Calculated properties

Task: estimate the HSE06@PBE result for ordered HfGe0.5Si0.5O4 [Cmm2] (strained +3.6% in shear between [001] and [100]).
Answer: calculated direct gap E_g,dir 4.676 eV

Q: What does DFT-r2SCAN give for RuRh [C2] ((010) plane strained biaxially by -1%)?
A: The V/N is 13 Å3/atom.

Task: estimate the DFT-r2SCAN result for SrAl2SnO6 [I-42m].
Answer: hole effective mass (harmonic mean over directions) 1.271 m_e

Q: What does PBE+U give for Mg2FeNbO6 [P21/m]?
A: The unit-cell parameter a is 5.207 Å, the lattice parameter b is 7.625 Å, the length of lattice vector c is 5.397 Å and the conventional-cell β is 90.30 °.

Q: What does DFT-PBEsol give for BaAl2HfO6 [P4/mmm]?
A: The unit-cell parameter a is 3.736 Å, the length of lattice vector c is 7.440 Å, the mass density is 7.447 g/cm^3 and the mean nearest-neighbour distance is 1.992 Å.

Q: What does DFT (LDA) give for Sc2YAlO6 [R3] (remark: doubtful)?
A: The hole effective mass (harmonic mean over directions) is 2.248 m_e.

Q: What does PET-OMAD-S (machine-learned potential) give for ordered Cd0.5Hg0.5S0.5Se0.5 [R3m] ((0001) plane strained biaxially by -1.5%)?
A: The strain energy E_s is 3.343 meV/atom and the average in-plane stress (tensile positive) is -1.333 GPa.

Task: estimate the DFT-PBE result for Pb2TiSnO6 [Pmm2].
Answer: calculated bandgap energy 1.9 eV

Q: What does PET-OMat-S+D3(BJ) (machine-learned potential) give for Sn3S2Se4 [Cm]?
A: The G_H is 18.62 GPa, the Young's modulus (Voigt–Reuss–Hill average) is 47.42 GPa, the ΔE relative to the C2/m ordered structure (56% unlike pairs) is 3.237 meV/atom and the Poisson's ratio ν_H in the Hill approximation is 0.274.

Q: What does DFT-PBEsol give for ordered Hf0.75Zr0.25O2 [P-42m] ((001) plane strained biaxially by +0.5%)?
A: The unit-cell parameter a is 5.061 Å, the length of lattice vector c is 5.131 Å, the mass density is 9.534 g/cm^3, the mean nearest-neighbour distance is 2.061 Å, the distance from oxygen to the furthest atom in its first coordination sphere is 2.089 Å and the strain along the (001) plane normal is -0.212 %.

Q: What does DFT-PBE give for LuScSi2O7 [C2]?
A: The mass density is 4.739 g/cm^3, the mean nearest-neighbour distance is 1.744 Å, the unit-cell parameter a is 6.697 Å, the lattice parameter b is 8.743 Å, the length of lattice vector c is 4.753 Å and the conventional-cell β is 102.2 °.

Q: What does DFT-PBEsol give for In2Ga5As2Sb5 [Cm] ((100) plane strained biaxially by -1%)?
A: The strain energy E_s is 1.963 meV/atom and the average in-plane stress (tensile positive) is -1.054 GPa.

Task: estimate the revPBE result for AgIn [P3m1] (+0.8% uniaxial strain along [0001]) (remark: doubtful).
Answer: electronic density of states near the Fermi level (within about 0.2 eV) 0.324 states/eV per atom

Task: estimate the PBE+U result for EuCu4P12 [Im-3].
Answer: V/N 16 Å3/atom

Q: What does DFT-PBE give for TiNbGe2Si2 [C2]?
A: The mass density is 6.167 g/cm^3, the mean nearest-neighbour distance is 2.599 Å, the unit-cell parameter a is 4.933 Å, the lattice parameter b is 8.524 Å, the length of lattice vector c is 5.022 Å and the conventional-cell β is 119.2 °.

Experimentally, unstrained Bi2Te3 (rhombohedral, R-3m) has a highest zone-centre phonon of 133 cm⁻¹ (300 K, Raman).
Task: estimate the GFN1-xTB (tight binding) result for Bi2Te3 [R-3m] ((0001) plane strained biaxially by -0.8%) (remark: without LO-TO splitting).
Answer: highest phonon wavenumber at q = 0 (without LO–TO splitting) 178 cm-1

Task: estimate the r2SCAN+D3(BJ) result for WSeTe [P-6m2] ((0001) plane strained biaxially by +1.5%).
Answer: V/N 23 Å3/atom

Task: estimate the DFT (LDA) result for KScHf2O6 [Amm2] (remark: doubtful: it includes the strain energy of another functional's geometry).
Answer: heat of formation -3.6 eV/atom

Q: What does PET-OMAD-S (machine-learned potential) give for a sheet of Sn2SSe3?
A: The heat of formation is -0.4 eV/atom.

Task: estimate the DFT-r2SCAN result for ordered Hf2WSi0.5Ge0.5O8 [P-4m2].
Answer: calculated bandgap energy 0.0 eV

Measurements on Ga1.5Al0.5O3 (alloy, monoclinic beta, C2/m) find a band gap of 5.15 eV (film, XPS energy loss onset).
Q: What does mBJ give for ordered Ga1.5Al0.5O3 [Cm] ((001) plane strained biaxially by -3%)?
A: The calculated bandgap energy is 5.0 eV.

Q: What does PBEsol+D3 give for ordered GaP0.5As0.5 [Pmn21] ((001) plane strained biaxially by +2%)?
A: The hole effective mass (harmonic mean over directions) is 0.128 m_e.

Q: What does DFT-r2SCAN give for Sr2LaRuO6 [R-3]?
A: The unit-cell parameter a is 6.030 Å, the length of lattice vector c is 14.10 Å, the mass density is 5.736 g/cm^3 and the mean nearest-neighbour distance is 2.117 Å.

In the lab, CuZn (Pm-3m) shows a bulk modulus of 116.2 GPa (298 K, adiabatic).
Q: What does MACE-MPA-0 (machine-learned potential) give for beta-brass (CuZn) [Pm-3m]?
A: The compression modulus is 112 GPa.

Q: What does MEAM (force field) give for MnFe2 [P-3m1] (-3% biaxial strain in the (0001) plane) (remark: without LO-TO splitting)?
A: The highest phonon wavenumber at q = 0 (without LO–TO splitting) is 224 cm-1.

Task: estimate the DFT (LDA) result for As2O5 [Fdd2] ((100) plane strained biaxially by -2.4%).
Answer: electron effective mass 0.64 m_e

Task: estimate the PBE+D3(BJ) result for VSn2S6 [P-3m1].
Answer: heat of formation -0.6 eV/atom

Q: What does DFT-PBEsol give for Sn3Sb [Pmmm] (remark: doubtful)?
A: The average band velocity magnitude at E_F is 9.287 10⁵ m/s.

Q: What does RPBE give for Li6CdCl8 [Fm-3m] (remark: without LO-TO splitting)?
A: The highest phonon wavenumber at q = 0 (without LO–TO splitting) is 368 cm-1.

Q: What does PBE+D3(BJ) give for WMo2ReS8 [Pmm2] (uniaxial [001] strain of +0.75%)?
A: The strain energy E_s is 0.540 meV/atom and the σ_uniaxial (tensile > 0) is 1.371 GPa.

Q: What does DFT (LDA) give for a sheet of W2Mo2S5Se3 (+3.6% uniaxial strain in its plane, at right angles to a shortest lattice vector)?
A: The electron effective mass is 0.37 m_e.

Task: estimate the MACE-MPA-0 (machine-learned potential) result for Sc6InN7 [R-3m] (uniaxial [11-20] strain of -2%).
Answer: strain energy E_s 5.533 meV/atom and σ_uniaxial (tensile > 0) -7.692 GPa